Ti3GeC2 (space group P63/mmc, #194) | LAK | bulk modulus 184 GPa [measured: bulk modulus 179 GPa (anvil cell compression)]
zinc-blende CuCl | B3LYP | bulk modulus 41 GPa [measured: bulk modulus 38.1 GPa (powder, high-pressure neutron diffraction)]
gamma-TiAl (space group P4/mmm) | r2SCAN+rVV10 | bulk modulus 117 GPa [measured: TiAl (γ, P4/mmm): bulk modulus 111 GPa]
geversite (PtSb2) | SCAN | bulk modulus 124 GPa
B1 YS | BLYP | bulk modulus 85 GPa [measured: bulk modulus 93 GPa (powder, high-pressure energy-dispersive XRD)]
tetragonal CsPb2Br5 | revTPSS, Reuss's bound, as under hydrostatic pressure | bulk modulus 11 GPa [measured: bulk modulus 11.5 GPa (tetragonal layered, high-pressure diffraction)]
Ti2GeC MAX phase | BEEF-vdW | bulk modulus 154 GPa [measured: bulk modulus 211 GPa (MAX phase)]
cubic perovskite KNbO3 | HSE06 hybrid DFT | bulk modulus 202 GPa [measured: KNbO3 (orthorhombic, Amm2): bulk modulus 143 GPa (300 K, isothermal, Murnaghan fit up to 12 GPa, X-ray diffraction under pressure)]